Within PBEsol, PbTiO2Te (P4mm) is found to have a crystal density of 7.198 g/cm^3, a nearest-neighbor distance averaged over all atoms of 2.215 Å, an a-axis lattice constant of 3.868 Å, a c-axis length of 6.394 Å and a Te-site bond distance averaged over the first neighbor shell of 2.600 Å.
Within PBE, Cr2NiSe4 (Fd-3m) (uniaxial [001] strain of -0.75%) (remark: doubtful) is found to have a crystal density of 5.827 g/cm^3, a nearest-neighbor distance averaged over all atoms of 2.382 Å, a smallest first-neighbour distance of nickel of 2.329 Å, a longest Ni–neighbour distance in the first coordination sphere of 2.329 Å and an average strain perpendicular to the loading direction of 0.289 %.
In2AgLi (F-43m) was studied in PBEsol, where its crystal density equals 7.248 g/cm^3, its nearest-neighbor distance averaged over all atoms equals 2.948 Å, its a-axis lattice constant equals 6.809 Å and its Ag-site bond length averaged over the 8 nearest neighbours equals 2.948 Å.
ordered ZnS0.5Te0.5 (R3m) was studied in PBEsol, where its crystal density equals 5.136 g/cm^3, its nearest-neighbor distance averaged over all atoms equals 2.400 Å, its a-axis lattice constant equals 4.047 Å, its c-axis length equals 19.86 Å and its Zn-site bond length averaged over the 4 nearest neighbours equals 2.485 Å.
TaW2TiSi4 (Pmm2) was studied in LDA, where its crystal density equals 10.10 g/cm^3, its nearest-neighbor distance averaged over all atoms equals 2.546 Å, its a-axis lattice constant equals 2.961 Å, its unit-cell parameter b equals 7.695 Å, its c-axis length equals 5.112 Å and its Ta-site bond length averaged over the 12 nearest neighbours equals 2.789 Å.
YB6 (Pm-3m) was studied in r2SCAN, where its crystal density equals 3.733 g/cm^3, its nearest-neighbor distance averaged over all atoms equals 1.823 Å, its a-axis lattice constant equals 4.090 Å and its Y-site bond length averaged over the 24 nearest neighbours equals 3.004 Å. When it is measured, the density is 3.72 g/cm³ (cubic, theoretical density) and a = 4.113 Å (cubic, CsCl type).
WSn2SiO8 (R3m) was studied in r2SCAN, where its crystal density equals 3.014 g/cm^3, its nearest-neighbor distance averaged over all atoms equals 1.756 Å, its a-axis lattice constant equals 5.827 Å, its c-axis length equals 32.46 Å and its W-site bond length averaged over the 4 nearest neighbours equals 1.784 Å.
Within r2SCAN, ordered Hf0.25Zr0.5Ti0.25O2 (C222) (C222 ordering, 50% unlike pairs) is found to have a crystal density of 5.501 g/cm^3, a nearest-neighbor distance averaged over all atoms of 2.009 Å, an a-axis lattice constant of 5.577 Å, a unit-cell parameter b of 10.40 Å and a c-axis length of 11.17 Å.
Within PBE, NbTaCSi (P4/mmm) is found to have a crystal density of 9.165 g/cm^3, a nearest-neighbor distance averaged over all atoms of 2.408 Å, an a-axis lattice constant of 3.437 Å, a c-axis length of 4.816 Å and a Nb-site bond length averaged over the 6 nearest neighbours of 2.423 Å.
Within PBE, NiAs-type MnTe (remark: not the ground state) is found to have a crystal density of 6.657 g/cm^3, a nearest-neighbor distance averaged over all atoms of 2.849 Å, an a-axis lattice constant of 4.222 Å, a c-axis length of 5.898 Å and a Mn-site bond length averaged over the 8 nearest neighbours of 2.874 Å. Experiment gives it a density of 6 g/cm³ (hexagonal, 298 K) and a = 4.148 Å (hexagonal alpha (NiAs type), powder XRD refinement).
2H-GaCuO2 was studied in PBEsol, where its crystal density equals 6.270 g/cm^3, its nearest-neighbor distance averaged over all atoms equals 1.882 Å, its a-axis lattice constant equals 2.974 Å, its c-axis length equals 11.43 Å and its Ga-site bond length averaged over the 6 nearest neighbours equals 1.993 Å. In the lab, GaCuO2 (R-3m) shows a density of 6.034 g/cm³ (X-ray).
ScGeSbTe4 (Cccm) was studied in PBE, where its crystal density equals 5.720 g/cm^3, its nearest-neighbor distance averaged over all atoms equals 2.970 Å, its a-axis lattice constant equals 8.586 Å, its unit-cell parameter b equals 11.93 Å and its c-axis length equals 8.496 Å.